First-principles data

Formula  Space group  Case  Functional  Volume per atom [Å³/atom]  measured
AuCCrHf2  P4/mmm  at a pressure of 4 GPa  HSE12s  15.2  -
AsB3PSb  P3m1  -1.6% axial strain in the [0001] direction  PBEsol  14.1  -
MoN2Sc3Sn2  P3m1  -  BEEF-vdW  16.5  -
CdZnTe2  Pmm2  -2% biaxial strain in the (001) plane  bond-order (force field)  30.1  -
Si  Ia-3  at 6 GPa  rSCAN  17.3  Si (Ia-3) at ambient pressure: volume = 18.26 Å³/atom (diffraction)
Al3As2CuSe2  P-4m2  -  r2SCAN  22.2  -
L12 Ni3Ge  Pm-3m  -  rev-vdW-DF2  11.4  -
BaCaMg  I4mm  +2% biaxial strain in the (110) plane  LDA  38.7  -
zirconium nitride  P-62m  -  HSE06  13.0  ZrN (Fm-3m): volume = 11.99 Å³/atom (diffraction)
MgSbZr  P4/nmm  -  MS-B86bl  23.4  -
BeCdMg2S4  R3m  -  PET-OMat-S (machine-learned potential)  21.6  -
Ca2GeI6  R-3m  -  PET-OMAD-S+D3(BJ) (machine-learned potential)  34.5  -